Computed values

Formula	Space group	Functional	Result	experimental value
titanium molybdenum gallium boride TiMo₂Ga₂B₄	Immm	r²SCAN	volumetric mass density 7.39 g/cm³; E_hull (compound itself excluded from the hull) 35 meV/atom; cohesive energy 5.73 eV per atom; electronic density of states at the Fermi level N(EF) 0.15 per eV per atom	-
titanium indium gallium boride Ti₇In₂Ga₂B₈	Pmn2₁	PBEsol	formation energy -0.82 eV per atom	-
Rb₄AsBr₃	P2₁	r²SCAN+rVV10	volume per atom 38.5 A^3/atom	-
MnFeCo₂Ni₂GaGe	P4̄m2	r²SCAN	site magnetic moment (max.) 3.63 Bohr magnetons; magnetisation μ0M 1.39 T; energy advantage of parallel spin alignment over the best alternative arrangement 70 meV per magnetic atom	-
intermetallic TaWPt₂(112) surface	I4̄m2	r²SCAN	surface formation energy 2.10 J/m^2	-
L10 NiPt	-	r²SCAN	site magnetic moment (max.) 0.97 Bohr magnetons; magnetisation μ0M 0.57 T; modulus of the electron spin polarization P(EF) 61 %; energy advantage of parallel spin alignment over the best alternative arrangement 37 meV per magnetic atom	Ni0.5Pt0.5 (alloy, Fm-3m): ordered moment = 0.28 μB (for Ni, magnetic diffuse neutron scattering), saturation moment per atom = 0.22 μB (average moment per atom)
potassium copper niobium sulfide KCu₂NbS₄	Ama2	HSE06	net spin moment 0.00 μB per atom	-
calcium platinum oxide Ca₄PtO₆	R3̄c	r²SCAN	area-weighted mean surface energy from the Wulff construction 1.17 J/m^2; relative area of the most exposed facet family in the Wulff construction 54 %; flatness of the minimum-surface-energy crystal shape 1; elongation ratio of the Wulff shape 1.54; equilibrium morphology sphericity 0.92; formation energy at a particle size of 5 nm -2.457 eV per atom	-